Simulation summary

| formula | symmetry | system | theory | remark | result | experiment |
|---|---|---|---|---|---|---|
| tetragonal As2 Au1 In3 Te2 | P4̄m2, no. 115 | at 4 GPa | PET-OMat-S (machine-learned potential) | without LO-TO splitting | highest phonon wavenumber at q = 0 (without LO–TO splitting) 222 1/cm | - |
| orthorhombic Ag2 Se4 Si1 Zn1 | Pmn2₁, no. 31 | - | LDA | - | electron effective mass m* 0.08 m0 | - |
| trigonal Be1 S4 Zn3 | P3m1, no. 156 | - | PET-OMAD-S+D3(BJ) (machine-learned potential) | - | elastic constant C44 32.57 GPa; ν (Hill average) 0.308; longitudinal sound speed in the polycrystalline material 5.852 km s⁻¹; transverse wave speed cT in a polycrystalline solid 3.081 km s⁻¹; Debye temperature derived from elastic moduli 395.2 K | - |
| Ga2AlPAs2 | I-4m2 | - | PBEsol | doubtful | total (electronic + ionic) dielectric constant 13 | - |
| cubic ordered HgSe₀.₇₅S₀.₂₅ | P4̄3m, no. 215 | - | TM | - | HgSe–HgS mixing energy (F4̄3m endmembers as reference) 2.723 meV/atom | - |
| CsNa2SbSe3S | Cm | - | PET-OMat-S (machine-learned potential) | - | atomic volume 34 Å³ per atom | - |
| Ti₂ZnN MAX phase | - | - | vdW-DF-cx | - | density of states N(E) averaged over approximately EF ± 0.2 eV 0.546 states/eV per atom | - |
| monoclinic Au1 I4 K5 | C2/m, no. 12 | - | PBEsol | - | formation energy per atom -1.3 eV/atom | - |
| monoclinic Ba2 Ca1 O4 Sr1 | P2/m, no. 10 | - | PET-MAD-S 1.6+D3(BJ) (machine-learned potential) | - | G_VRH 50.91 GPa; Hill Young's modulus EH 127.4 GPa; ν (Hill average) 0.251; longitudinal sound speed in the polycrystalline material 5.345 km s⁻¹; transverse wave speed cT in a polycrystalline solid 3.082 km s⁻¹; Debye temperature derived from elastic moduli 388.3 K | - |
| AgHg2GaS4 | I-42m | - | r2SCAN0+SOC | - | calculated electronic band gap 2.1 eV | - |
| tetragonal Ag1 Cd1 Cu1 Se4 Si1 | I4̄, no. 82 | on the lattice of AgCuCdGeSe4 | r2SCAN | - | avg. NN distance rNN 2.424 angstrom; avg. NN distance at the Si site (4 neighbors) 2.316 angstrom | - |
| rhombohedral Al1 Mn1 Ru2 | R3̄m, no. 166 | - | HSE06 | - | calculated electronic band gap 0.0 eV | - |
| orthorhombic Br1 Cl1 Lu1 Sc1 Te2 | Pmm2, no. 25 | - | PET-OMAD-S+D3(BJ) (machine-learned potential) | - | frequency of the lowest Γ-point optical mode (negative values denote imaginary frequencies) 34.48 1/cm | - |
| Cd3Be2S4Se | R3m | - | HSE06 | - | atomic volume 21 Å³ per atom | - |
| tetragonal Cu1 Pd2 Ta1 | I4/mmm, no. 139 | - | r2SCAN | - | ρλ along the c-axis 25.33 10⁻¹⁶ Ω m² | - |
| Pd4SnBi | F-43m | - | PBEsol | - | calculated electronic band gap 0.0 eV | - |
| hexagonal Al1 Ba1 Cu2 | P6₃/mmc, no. 194 | - | PBEsol | - | B0 54 GPa | - |
| triclinic As1 Bi2 P1 Sn2 Zn2 | P1, no. 1 | - | PBEsol | - | maximum phonon frequency at Γ (simulation cell) 325.5 1/cm; Zn₂Sn₂P₃As–Zn₂Sn₂Bi₃As mixing energy (C2 endmembers as reference) 11.39 meV/atom | - |
| hexagonal Ni3 Sn1 | P6₃/mmc, no. 194 | +1.6% biaxial strain in the (0001) plane | vdW-DF3-opt1 | - | calculated electronic band gap 0.0 eV | unstrained Ni3 Sn1 (P63/mmc): band gap 0 eV (metallic, no gap) |
| tetragonal C1 Ga1 La1 Ti2 | P4/mmm, no. 123 | - | HSE06 | doubtful: the cells may be in different spin or electronic states, so their differences needn't come from the stated change | density of states N(E) averaged over approximately EF ± 0.2 eV 0.480 states/eV per atom | - |
| orthorhombic Mo1 Pd3 | Pmm2, no. 25 | - | HISS | - | calculated electronic band gap 0.0 eV | - |
| orthorhombic B1 Ga2 P3 | Cmc2₁, no. 36 | - | PBEsol | - | atomic volume 17 Å³ per atom | - |
| Al3PAs2 | Imm2 | - | HISS | - | calculated direct gap Eg,dir 2.583 eV | - |
| rhombohedral Al7 N2 P5 | R3m, no. 160 | - | SevenNet-l3i5 (machine-learned potential) | without LO-TO splitting | highest phonon wavenumber at q = 0 (without LO–TO splitting) 701 1/cm | - |
| fluorite-type BaF₂ | - | -1.6% biaxial strain in the (110) plane | r2SCAN | - | mass per unit volume 5.004 g/cc; avg. NN distance rNN 2.649 angstrom; minimum first-shell coordination distance d_min of Ba 2.649 angstrom; maximum distance from Ba to its first-shell neighbors 2.679 angstrom; out-of-plane strain ε⊥ for the (110) orientation 1.497 % | unstrained BaF2 (Fm-3m): density 4.83 g/cm³ (293 K) |
| SrPd2In | P63/mmc | +0.5% uniaxial strain along [11-20] | HSEsol | - | density of states N(E) averaged over approximately EF ± 0.2 eV 0.368 states/eV per atom; strain energy 0.245 meV/atom; uniaxial normal stress (compression negative) 0.679 GPa | - |
| tetragonal C4 Ti1 V4 | I4/m, no. 87 | - | PBEsol | - | elastic constant C33 573.0 GPa; elastic constant C44 140.6 GPa; ν (Hill average) 0.225; longitudinal sound speed in the polycrystalline material 9.152 km s⁻¹; transverse wave speed cT in a polycrystalline solid 5.454 km s⁻¹; Debye temperature derived from elastic moduli 837.3 K | - |
| Ga8P7As | R3m | - | PET-OMAD-S (machine-learned potential) | - | formation energy per atom -0.4 eV/atom | - |
| trigonal Ni2 Pt1 Sc3 | P3̄m1, no. 164 | - | PET-OMAD-S (machine-learned potential) | - | G_VRH 46.76 GPa; Hill Young's modulus EH 124.1 GPa; maximum phonon frequency at Γ (simulation cell) 255.2 1/cm; ScNi–ScPt mixing energy (Pm3̄m endmembers as reference) -13.94 meV/atom; ν (Hill average) 0.327; longitudinal sound speed in the polycrystalline material 4.848 km s⁻¹ | - |
| monoclinic Ag2 Cd1 Se2 Si1 Te2 | C2, no. 5 | - | PBEsol0 | - | B0 52 GPa | - |
| tetragonal Cr1 Cu2 S4 | P4̄2m, no. 111 | +2% biaxial strain in the (001) plane | LDA | - | atomic volume 19 Å³ per atom | - |
| Ti3Au | P4/mmm | - | r2SCAN | - | Debye temperature derived from elastic moduli 322.0 K | - |